Formula & Symmetry & System & Theory & Cell volume per atom [Å³/atom] & observed \\
\hline
vysotskite (PdS) & P4$_2$/m, No. 84 & - & r2SCAN meta-GGA & 17.4 & volume 17.07 Å³/atom (diffraction) \\
monoclinic Ag$_3$Au$_2$Pt$_4$ & C2/m, No. 12 & - & EAM (force field) & 15.6 & - \\
rhombohedral Hg$_3$Cd$_2$Te$_5$ & R3m, No. 160 & - & r2SCAN meta-GGA & 35.5 & - \\
SrO & P63/mmc & -1% biaxial strain in the (11-20) plane & DFT-LDA & 15.9 & unstrained SrO (Fm-3m): volume 14.99 Å³/atom (diffraction) \\
hexagonal Hf$_2$CBi & P6$_3$/mmc, No. 194 & - & TPSS & 18.1 & - \\
orthorhombic Ti$_5$P$_6$ & Cmmm, No. 65 & - & MACE-MPA-0 (machine-learned potential) & 15.5 & - \\
monoclinic TiMg$_2$SiN$_4$ & Pm, No. 6 & - & TM & 11.5 & - \\
Ta7In & Cmmm & at 9 GPa & PET-OMat-S (machine-learned potential) & 17.8 & - \\